DFT results

α-quartz GeO2 in P3221 | GW (G0W0 from PBE) | theoretical energy gap 5.64 eV [observed: band gap = 6.6 eV (hexagonal, quartz type)]
zinc-blende BeSe | HSE06 hybrid DFT | theoretical energy gap 3.54 eV [observed: band gap = 4.2 eV]
ordered ScGa₀.₅Al₀.₅O₃ in R3 | r2SCAN meta-GGA | theoretical energy gap 4.59 eV
(110)-oriented full-Heusler MnNi₂Ge surface, d_slab = 8.1 Å | DFT (PBEsol) | theoretical energy gap 0.00 eV
W2MoSi6 in Fmmm, (010) surface, 7.9 Å film | DFT (PBEsol) | theoretical energy gap 0.00 eV
(0001)-oriented MgCuO₃ surface in R3̄, d_slab = 18.2 Å | r2SCAN meta-GGA | theoretical energy gap 0.00 eV
(100)-oriented Cs₂FI surface in P4/mbm, d_slab = 4.4 Å | HSE06 hybrid DFT | theoretical energy gap 3.27 eV
Y₃CdGaS₇ in P6₃ | DFT (PBEsol) | theoretical energy gap 2.06 eV
chalcopyrite CuInSe2 in I-42d, (110) surface, 6.2 Å film | HSEsol | theoretical energy gap 1.63 eV [observed: bulk CuInSe2 (chalcopyrite, I-42d): band gap = 1.02 eV]
ordered Zr₀.₅Ti₀.₅O₂ in P2/c | HSEsol | theoretical energy gap 4.22 eV [observed: Zr0.5Ti0.5O2 (alloy, Pbcn): band gap = 3.65 eV (diffuse reflectance at room temperature)]
(110)-oriented chalcopyrite CdGeAs₂ surface in I4̄2d, d_slab = 8.4 Å | revTPSS | theoretical energy gap 0.68 eV [observed: bulk CdGeAs2 (I-42d): band gap = 0.57 eV]
(010)-oriented IrNiSi₂ surface in Pmc2₁, d_slab = 17.9 Å | DFT-LDA | theoretical energy gap 0.00 eV
(112̄0)-oriented ordered PbS₀.₅Se₀.₅ surface in R3̄m, d_slab = 8.6 Å | DFT (PBE) | theoretical energy gap 1.27 eV [observed: bulk PbS0.5Se0.5 (alloy, Fm-3m): band gap = 0.33 eV (300 K)]
TaVSe5 in Pm | r2SCAN+rVV10 | theoretical energy gap 0.32 eV
(112̄0)-oriented ordered Mg₀.₅Zn₀.₅Te surface in R3m, d_slab = 6.6 Å | HSE06@PBE | theoretical energy gap 2.56 eV
ordered Zn₀.₂₅Cd₀.₇₅P₂ in C222 | DFT (PBEsol) | theoretical energy gap 0.72 eV